First-principles data

Compound & Symmetry & System & Theory & Remark & Result & experimental value \\
\hline
cubic silicon tetrafluoride & I-43m & - & rVV10 & - & calculated lowest direct band-gap energy E$_{dir}$ 8.166 eV & - \\
monoclinic InAlMgS$_{2}$Te$_{2}$ & C2 & - & PBEsol+D3(BJ) & - & calculated lowest direct band-gap energy E$_{dir}$ 1.581 eV & - \\
monoclinic C$_{10}$H$_{5}$F$_{5}$Fe & P2$_{1}$/m & - & SOGGA11-X & - & calculated lowest direct band-gap energy E$_{dir}$ 7.074 eV & - \\
Zn3Al2S5Se & R3 & - & r2SCANh & - & calculated lowest direct band-gap energy E$_{dir}$ 3.510 eV & - \\
trigonal Ac$_{2}$SiI$_{2}$ & P-3m1 & in the unit cell of Ac$_{2}$SiBr$_{2}$ & rev-vdW-DF2 & doubtful: the gap is so narrow that the bands may be crossed or inverted & calculated lowest direct band-gap energy E$_{dir}$ 0.207 eV & - \\
rhombohedral ZnBa$_{2}$TeO$_{6}$ & R-3m & - & GGA-PBEsol & - & calculated lowest direct band-gap energy E$_{dir}$ 2.100 eV & - \\
rhombohedral Hg$_{3}$Pb$_{4}$S$_{6}$Se & R3m & - & HSE & - & calculated lowest direct band-gap energy E$_{dir}$ 1.198 eV & - \\
chalcopyrite copper indium telluride & - & -1.5% axial strain in the [001] direction & r2SCAN0 & - & calculated lowest direct band-gap energy E$_{dir}$ 1.852 eV & unstrained CuInTe2 (I-42d): band gap 0.96 eV \\
monoclinic Zn$_{6}$SSe$_{2}$Te$_{3}$ & Pm & (001) biaxial strain, ε = +3% & HSE06@PBE & - & calculated lowest direct band-gap energy E$_{dir}$ 1.768 eV & - \\
trigonal Ga$_{7}$InTe$_{3}$Se$_{5}$ & P3m1 & - & HSE06+D3 & - & calculated lowest direct band-gap energy E$_{dir}$ 1.008 eV & - \\
orthorhombic LuSrF$_{5}$ & Immm & in the unit cell of SrScF$_{5}$ & HSE & - & calculated lowest direct band-gap energy E$_{dir}$ 8.304 eV & - \\
cubic Cd$_{4}$STe$_{3}$ & P-43m & - & PBE0 & - & calculated lowest direct band-gap energy E$_{dir}$ 1.990 eV & - \\
monoclinic CdSnMg$_{2}$Se$_{4}$ & C2/m & (010) biaxial strain, ε = -1.5% & r²SCAN & - & calculated lowest direct band-gap energy E$_{dir}$ 1.870 eV & - \\
cubic SnCoTiLi & F-43m & in the unit cell of LiTiRhSn & HSE & - & calculated lowest direct band-gap energy E$_{dir}$ 1.810 eV; maximum spin magnetic moment on a single atom 0.000 μB & - \\
orthorhombic MgAg$_{2}$GeS$_{2}$Se$_{2}$ & Fmm2 & - & HSE & - & calculated lowest direct band-gap energy E$_{dir}$ 1.431 eV & - \\
rhombohedral K$_{3}$TeO$_{3}$F$_{3}$ & R3 & (0001) biaxial strain, ε = +3% & SOGGA11-X & - & calculated lowest direct band-gap energy E$_{dir}$ 6.691 eV & - \\
tetragonal Sc$_{2}$SrS$_{4}$ & I422 & in the unit cell of SrAl$_{2}$S$_{4}$ & GGA-PBEsol & - & calculated lowest direct band-gap energy E$_{dir}$ 1.177 eV & - \\
trigonal RbCsTeSe & P3m1 & - & rSCAN & - & calculated lowest direct band-gap energy E$_{dir}$ 1.306 eV & - \\
orthorhombic C$_{2}$Cl$_{4}$N$_{3}$P & Cmcm & under 2 GPa & r2SCAN+rVV10 & - & calculated lowest direct band-gap energy E$_{dir}$ 3.782 eV & - \\
tetragonal SnSi$_{7}$ & I-42m & in the unit cell of GeSi$_{7}$ & HSE06@PBE & - & calculated lowest direct band-gap energy E$_{dir}$ 1.063 eV & - \\
monoclinic Ga$_{2}$InAlCu$_{2}$Ag$_{2}$Se$_{4}$Te$_{4}$ & C2 & (100) biaxial strain, ε = -1% & HSE & - & calculated lowest direct band-gap energy E$_{dir}$ 1.202 eV & - \\
orthorhombic Ag$_{2}$GeS$_{3}$ & Cmc2$_{1}$ & -1.2% axial strain in the [010] direction & HSE & - & calculated lowest direct band-gap energy E$_{dir}$ 1.914 eV; energy difference ΔE with respect to the unstrained lattice 0.528 meV/atom; uniaxial stress σ (positive in tension) -0.573 GPa & unstrained Ag2GeS3 (Cmc21): smallest direct gap 2.13 eV (powder, UV-vis diffuse reflectance) \\
tetragonal Al$_{4}$BP$_{5}$ & I-4m2 & - & r2SCANh & - & calculated lowest direct band-gap energy E$_{dir}$ 1.826 eV & - \\
Yb4Bi2O & I4/mmm & - & HSE & 4f levels left out & calculated lowest direct band-gap energy E$_{dir}$ 1.438 eV; median of the optical transition energies 4.218 eV & - \\